Q: What does QSGW give for β-PbO2 [P42/mnm] (-1.2% biaxial strain in the (100) plane) (remark: doubtful: the step to a band edge, which was taken from another method's bands, may not hold here)?
A: The computed bandgap energy is 0.67 eV.
As measured, unstrained PbO2 (β, P42/mnm) has an optical gap of 1.7 eV.

Task: estimate the DFT (LDA) result for ordered Si0.25Ge0.75O2 [P-4] (+2.4% biaxial strain in the (001) plane).
Answer: computed minimum vertical band gap 4.049 eV

Task: estimate the optPBE-vdW result for Ag2ZnSiS4 [I-42m].
Answer: E_f -0.56 eV atom⁻¹

Task: estimate the DFT-PBEsol result for calcium ferrate(IV) (CaFeO3) [Pm-3m] (on the lattice of BaFeO3).
Answer: computed bandgap energy 0.00 eV

Task: estimate the DFT-HSE06 result for cesium potassium telluride (CsKTe) [F-43m].
Answer: crystal density 3.096 g/cm^3, average nearest-neighbour interatomic distance 3.737 angstrom, cell length a 8.631 angstrom and average Te-site bond length (8 nearest neighbors) 3.737 angstrom

Task: estimate the TM result for ordered GaP0.2As0.8 [I-4m2] (-0.8% biaxial strain in the (001) plane) (remark: doubtful: the cell may not be fully relaxed).
Answer: mean atomic volume 21.8 Å3/atom

Task: estimate the DFT-HSE06 result for RbKAlF5 [Pmmm] (+4.5% shear strain between [010] and [100]).
Answer: computed bandgap energy 8.46 eV

Q: What does HSE12s give for BaSeSO6 [R3]?
A: The computed minimum vertical band gap is 5.787 eV.

Task: estimate the DFT-r2SCAN result for ordered Zn2Al0.5Ga1.5O5 [Fmm2].
Answer: crystal density 5.779 g/cm^3, average nearest-neighbour interatomic distance 1.887 angstrom, cell length a 7.531 angstrom, b 13.24 angstrom, c-axis lattice parameter 7.579 angstrom and average Zn-site bond length (7 nearest neighbors) 2.308 angstrom

Task: estimate the TM result for tetragonal platinum(II) sulfide.
Answer: mean atomic volume 18.4 Å3/atom
In the lab, it shows a volume of 18.36 Å³/atom (diffraction).

Task: estimate the SevenNet-0 (machine-learned potential) result for CdBe7S5Se3 [P3m1] (+1% biaxial strain in the (0001) plane).
Answer: E(ε) − E(0) 1.423 meV atom⁻¹ and half-trace of the in-plane stress tensor (compression negative) 1.335 GPa

Task: estimate the DFT-r2SCAN result for NaSc2BiO6 [R3] (at 16 GPa).
Answer: mean atomic volume 11.5 Å3/atom

Q: What does DFT-PBEsol give for B4N2AsP [Pm]?
A: The density of states within about 0.4 eV of the Fermi energy is 0.046 states/eV per atom, the arithmetic mean of the Voigt and Reuss shear moduli is 174.3 GPa, the polycrystalline Young's modulus (Hill) is 411.5 GPa, the maximum zone-centre vibrational frequency of the computational cell is 1012 1/cm, the ν_VRH is 0.180 and the Vickers hardness (empirical model) is 26.32 GPa.

Task: estimate the DFT-HSE06 result for ordered In0.5Ga0.5P0.25As0.75 [Fmm2].
Answer: mean atomic volume 24.9 Å3/atom

Task: estimate the DFT-r2SCAN result for the Y-Ir-Pd compound Y3Ir2Pd [P4/mmm].
Answer: crystal density 10.27 g/cm^3, average nearest-neighbour interatomic distance 2.962 angstrom, cell length a 3.397 angstrom, c-axis lattice parameter 10.61 angstrom and average Pd-site bond length (14 nearest neighbors) 3.206 angstrom

Task: estimate the DFT-PBEsol result for HfRuCuSi2 [I-4m2].
Answer: mean atomic volume 14.4 Å3/atom